1. MoSSe (P-6m2, no. 187), -1.6% (0001) biaxial strain: MACE-MPA-0+D3(BJ) (machine-learned potential) cell volume per atom 18.5 Å^3/atom
2. HgTiO2Cl2 (Pmm2, no. 25): vdW-DF-cx cell volume per atom 18.5 Å^3/atom
3. tetragonal gamma-lithium aluminate: rigid-ion Morse (force field) cell volume per atom 10.0 Å^3/atom; vs experimental value: volume 10.52 Å³/atom (diffraction)
4. MgZnW2O8 (P2), -1% biaxial strain in the (001) plane: MACE-MPA-0 (machine-learned potential) cell volume per atom 11.4 Å^3/atom
5. Zr4Pb4C5Ge3 (P3m1, no. 156): rev-vdW-DF2 cell volume per atom 21.2 Å^3/atom
6. aluminum phosphate (I-4, no. 82), uniaxial strain ε = -1.2% along [110]: GGA-PBEsol cell volume per atom 15.6 Å^3/atom; vs experimental value: unstrained AlPO4 (P3121): volume 12.86 Å³/atom (diffraction)
7. GeSi3O8 (C2), -1.6% biaxial strain in the (001) plane: GGA-PBEsol cell volume per atom 14.3 Å^3/atom
8. osmium sesquisilicide (P-4c2, no. 116): GGA-PBEsol cell volume per atom 14.0 Å^3/atom; vs experimental value: volume 13.75 Å³/atom (diffraction)
9. B2 PtAl (Pm-3m): PET-OMAD-S (machine-learned potential) cell volume per atom 14.3 Å^3/atom
10. LiCaHgAl (F-43m): GGA-PBEsol cell volume per atom 19.5 Å^3/atom
11. TaNbCN (P4/mmm, no. 123), uniaxial strain ε = +3% along [001]: r²SCAN cell volume per atom 11.2 Å^3/atom
12. hexagonal Gd2O3 (P-3m1), -0.5% biaxial strain in the (0001) plane: rigid-ion Morse (force field) cell volume per atom 14.8 Å^3/atom; vs experimental value: unstrained Gd2O3 (Ia-3): volume 15.70 Å³/atom (diffraction)
13. niobium dioxide (I4_1/amd, no. 141), +3% (001) biaxial strain: PET-OMat-S (machine-learned potential) cell volume per atom 13.0 Å^3/atom; vs experimental value: unstrained NbO2 (I41/a): volume 11.72 Å³/atom (diffraction)
14. Zr4GeSb7 (Pm, no. 6), -1.6% (001) biaxial strain: r²SCAN cell volume per atom 23.0 Å^3/atom
15. ZrTi5 (P-6m2, no. 187), uniaxial strain ε = +3% along [11-20]: GGA-PBEsol cell volume per atom 17.8 Å^3/atom
16. ScGa2Al3N6 (Cm, no. 8): MACE-MPA-0 (machine-learned potential) cell volume per atom 11.5 Å^3/atom
17. Ni4GeSi3 (R3, no. 146): GGA-PBEsol cell volume per atom 11.6 Å^3/atom
18. Ge2SeTe (Pmn21): DFT-LDA cell volume per atom 23.6 Å^3/atom
19. zinc sulfide (P6_3mc, no. 186), +3% (0001) biaxial strain: Stillinger-Weber (force field) cell volume per atom 20.3 Å^3/atom; vs experimental value: unstrained ZnS (10-layer polytype, P63mc): volume 19.76 Å³/atom (diffraction)
20. Na2AlBC2 (P-6m2, no. 187), external pressure of 6 GPa: PET-MAD-S 1.6 (machine-learned potential) cell volume per atom 11.6 Å^3/atom
21. MgZn2O3 (C222, no. 21): SevenNet-0 (machine-learned potential) cell volume per atom 12.4 Å^3/atom
22. CaTiMn4Si4 (C2/m, no. 12): GGA-PBEsol cell volume per atom 14.2 Å^3/atom
23. TaMoCN (R3m, no. 160): GGA-PBEsol cell volume per atom 10.6 Å^3/atom
24. AlBN2 (P3m1, no. 156), -3.6% (0001) biaxial strain: GGA-PBE cell volume per atom 7.9 Å^3/atom